Calculated properties

When O substituting for N (site 1 of 2) in Mg3WN3 [Cmcm] (16.7% O) is calculated with AM05, the calculated largest gap near E$_F$ is 0.517 eV and the calculated HOMO-LUMO energy gap ΔE$_{HL}$ is 0.000 eV.
When Ga4SnSb2Se [I-42m] is calculated with r2SCAN, the calculated largest gap near E$_F$ is 0.275 eV and the calculated HOMO-LUMO energy gap ΔE$_{HL}$ is 0.275 eV.
When WMo$_2$SnS$_8$ [P-6m2, #187] is calculated with HISS+SOC, the calculated largest gap near E$_F$ is 0.618 eV and the calculated HOMO-LUMO energy gap ΔE$_{HL}$ is 0.618 eV.
We ran PBEsol on a neutral Sr vacancy (site 2 of 2) in Sr2CaSnTe4 [P2/m] (32-atom cell) and found that its calculated largest gap near E$_F$ is 1.635 eV and its calculated HOMO-LUMO energy gap ΔE$_{HL}$ is 0.000 eV.
We ran HSE06 on a Zn atom occupying a Bi lattice site in Fr$_2$AgBiCl$_6$ [Fm-3m, #225] (1 of 4 replaced) and found that its calculated largest gap near E$_F$ is 2.671 eV and its calculated HOMO-LUMO energy gap ΔE$_{HL}$ is 0.000 eV.
When Mg substituting for Zn (site 1 of 3) in CdZn3Se4 [Cm] (1 in 12) is calculated with CAM-B3LYP, the calculated largest gap near E$_F$ is 4.566 eV and the calculated HOMO-LUMO energy gap ΔE$_{HL}$ is 4.566 eV. Measurements on CdZn3Se4 (alloy, F-43m) find a band gap of 2.46 eV (film, 15 K, photoluminescence).
When magnesium indium selenide (MgIn$_2$Se$_4$) [Fd-3m, #227] is calculated with AM05, the calculated largest gap near E$_F$ is 0.915 eV and the calculated HOMO-LUMO energy gap ΔE$_{HL}$ is 0.915 eV.
When CuIn3P2S2 [P-4m2] is calculated with r2SCAN+rVV10, the calculated largest gap near E$_F$ is 0.309 eV and the calculated HOMO-LUMO energy gap ΔE$_{HL}$ is 0.309 eV.
When Na$_2$PtTe$_2$ [Cmc2$_1$, #36] is calculated with PBEsol, the calculated largest gap near E$_F$ is 0.670 eV and the calculated HOMO-LUMO energy gap ΔE$_{HL}$ is 0.670 eV.
We ran r2SCAN+D3(BJ)-ATM on a neutral O-site vacancy (site 7 of 8) in lithium trivanadate (LiV$_3$O$_8$) [P2$_1$/m, #11] (supercell of 48 atoms) and found that its calculated largest gap near E$_F$ is 1.618 eV and its calculated HOMO-LUMO energy gap ΔE$_{HL}$ is 0.000 eV.
When a Sb atom occupying a Te lattice site (next to 5 Ba and 1 Ca) in ordered Ba$_{0.75}$Ca$_{0.25}$Te [Cmmm, #65] (1 of 16 replaced) is calculated with DD-r2SCANH (remark: doubtful), the calculated largest gap near E$_F$ is 1.145 eV.
We ran PBEsol on a Zn atom occupying a Tl lattice site (9-fold site) in GdTl$_9$Te$_6$ [I4/m, #87] (1 of 18 replaced) and found that its calculated largest gap near E$_F$ is 0.201 eV and its calculated HOMO-LUMO energy gap ΔE$_{HL}$ is 0.000 eV.
When a Sb atom occupying a Si lattice site in Ag$_2$CdSiS$_4$ [Pmn2$_1$, #31] (1 of 4 replaced) is calculated with r2SCAN, the calculated largest gap near E$_F$ is 0.742 eV and the calculated HOMO-LUMO energy gap ΔE$_{HL}$ is 0.262 eV. Experimentally, undoped Ag2CdSiS4 (Pmn21) has a band gap of 2.56 eV (powder, diffuse reflectance).
When a neutral S-site vacancy (next to 1 Bi and 2 La) in Rb$_2$LaBiS$_4$ [P2/m, #10] (supercell of 32 atoms) is calculated with DD-r2SCANH, the calculated largest gap near E$_F$ is 2.122 eV and the calculated HOMO-LUMO energy gap ΔE$_{HL}$ is 2.122 eV.
We ran r2SCAN on Sb substituting for Te (site 1 of 3) in Pb3SnSeTe3 [R3m] (1 in 12) (remark: doubtful: the cells may differ in a second way, such as a distortion that only some of them made, so their differences needn't come from the stated change) and found that its calculated largest gap near E$_F$ is 0.567 eV.
When V substituting for Si in 3C-SiC [F-43m] (3.7% V) is calculated with HSE06 (remark: doubtful), the calculated largest gap near E$_F$ is 1.392 eV. Measurements on undoped SiC (3C, F-43m) find a band gap of 2.39 eV (298 K).